Simulation summary

Crystal & Symmetry & Case & Theory & Remark & Result & measured \\
\hline
trigonal CrTiHfN$_3$ & P3m1 & - & DFT-PBE & - & volume 10.0 Å³ per atom & - \\
tetragonal SrCa$_6$Pb & P4/mmm & - & SevenNet-0 (machine-learned potential) & - & shear modulus (Hill average) 6.18 GPa; Young's modulus (Hill average) 16.61 GPa; elastic constant C11 21.67 GPa; elastic constant C12 14.97 GPa; elastic constant C13 15.16 GPa; elastic constant C33 26.01 GPa & - \\
monoclinic ordered Sn$_{1.5}$Ge$_{0.5}$SiN$_4$ & Pm & under biaxial strain of +1% in the (100) plane & DFT-PBE & - & volume 14.2 Å³ per atom & - \\
Pt2AgCu5 & Cmmm & - & DFT-PBEsol & - & formation energy -0.08 eV per atom & - \\
tetragonal PbSnO$_3$ & P4mm & - & GW (G0W0 from LDA) & - & calculated band gap 2.75 eV & PbSnO3 (Fd-3m): band gap = 2.8 eV (powder, UV-vis diffuse reflectance) \\
Pb2NbTiO6 & P4/mmm & +2.4% biaxial strain in the (110) plane & DFT-PBEsol & doubtful: the k-mesh, or the interpolation on it, may be too coarse & density of states within about 0.2 eV of the Fermi level 0.241 states/eV per atom & - \\
ZrSnSSe3 & P3m1 & - & r2SCAN+rVV10 & - & volume 25.3 Å³ per atom & - \\
α-Co & P6$_3$/mmc & under biaxial strain of +2.4% in the (0001) plane & SevenNet-0 (machine-learned potential) & - & volume 11.2 Å³ per atom & unstrained Co (P63/mmc): volume = 11.08 Å³/atom (diffraction) \\
Ti2SSe3 & P3m1 & - & DFT (LDA) & - & density of states within about 0.2 eV of the Fermi level 0.305 states/eV per atom & - \\
orthorhombic Ag$_2$CuSn & Pmm2 & under biaxial strain of -2% in the (001) plane & DFT (LDA) & - & energy relative to the unstrained cell 6.683 meV/atom; mean in-plane stress, positive in tension -3.005 GPa & - \\
monoclinic ordered InGa$_{0.5}$Al$_{0.5}$O$_3$ & Cm & under biaxial strain of +4.5% in the (001) plane & MACE-MPA-0 (machine-learned potential) & - & energy relative to the unstrained cell 21.74 meV/atom; mean in-plane stress, positive in tension 5.872 GPa & - \\
Sr2FeOsO6 & Fm-3m & - & DFT-PBEsol & doubtful & net magnetic moment 0.22 μB per atom & - \\
monoclinic Cd$_2$MnTe$_3$ & Cm & +2% strain applied along the [010] axis & DFT (LDA) & - & net magnetic moment 0.00 μB per atom & - \\
cubic GaAs & - & -1% strain applied along the [001] axis & GFN1-xTB (tight binding) & without LO-TO splitting & highest zone-center phonon frequency 215 cm⁻¹ & unstrained GaAs (F-43m): highest zone-centre phonon = 269.1 cm⁻¹ (polycrystal, 295 K, micro-Raman) \\
trigonal InGaAlP$_3$ & P3m1 & - & WC & - & calculated smallest direct gap 0.875 eV & - \\
Zn$_2$SiO$_4$ phase II & - & under biaxial strain of +0.75% in the (001) plane & mBJ & doubtful & hole mass (harmonic mean over directions) 3.443 m_e & - \\